We ran DFT-PBEsol on TiMo (Cmmm) and found that its density of states within about 0.2 eV of the Fermi level is 1.138 states/eV per atom and its mean Fermi velocity is 4.650 10⁵ m/s.
When CGe4Si7 (Cm, no. 8) is calculated with SevenNet-0 (machine-learned potential), the shear modulus (Hill average) is 31.78 GPa, the Young's modulus (Hill average) is 83.64 GPa, the Poisson's ratio (Hill average) is 0.316, the Vickers hardness (empirical estimate) is 4.799 GPa, the longitudinal speed of sound in a polycrystal is 5.763 km/s and the transverse speed of sound in a polycrystal is 2.989 km/s.
In experiments on unstrained Ag2O (Pn-3m), the highest zone-centre phonon is 540 cm⁻¹ (powder, 300 K, far-infrared absorption). We ran PET-OMat-S (machine-learned potential) on cubic Ag2O (Pn-3m) (-1% biaxial strain in the (001) plane) (remark: without LO-TO splitting) and found that its highest zone-center phonon is 525 cm-1.
When AsIn6 (R-3m, no. 166) is calculated with BLYP, the volume is 39.3 Å³/atom.
When NSTiW (P-6m2, no. 187) is calculated with DFT-PBEsol, the calculated band gap is 0.00 eV.
When CuInO (Cmme, no. 67) is calculated with PBE+D3, the density of states within about 0.4 eV of the Fermi level is 0.175 states/eV per atom.
We ran B3LYP on B2NP (R3m) (+2% biaxial strain in the (0001) plane) and found that its calculated band gap is 2.20 eV.
When HfMgO7Si2 (C2, no. 5) ((010) plane strained biaxially by +2.4%, remaining dimensions unchanged) is calculated with PET-MAD-S 1.6 (machine-learned potential), the energy relative to the unstrained cell is 13.51 meV/atom and the mean in-plane stress, positive in tension is 7.561 GPa.
In the lab, unstrained SnS2 (CdI2 type (C6), P-3m1) shows a smallest direct gap of 2.88 eV (direct transition, optical absorption). When berndtite (tin(IV) sulfide) (P-3m1, no. 164) (-1% [11-20] uniaxial strain) is calculated with PBEsol+D3(BJ), the calculated smallest direct gap is 1.571 eV.
When L10 MnIr (P4/mmm) is calculated with DFT-PBE, the magnetic moment is 0.00 μB/atom.
We ran DFT-PBE on Mg6ZnO7 (R-3m) (+1.2% biaxial strain in the (0001) plane) and found that its electron effective mass is 0.40 m_e.
When Sr2NbRuO6 (I4/m) is calculated with optB86b-vdW, the density of states within about 0.2 eV of the Fermi level is 0.345 states/eV per atom, the spin polarisation near the Fermi level is -72.59 % and the largest spin moment on one atom is 0.745 μB.